Computed values

2H-WSe2 [P63/mmc]
functional: optB88-vdW
calculated smallest direct gap: 1.445 eV
measured: smallest direct gap 1.69 eV (as the energy of the A exciton, extrapolated to 0 K, by reflectance contrast spectroscopy, on a flake 20 nm thick)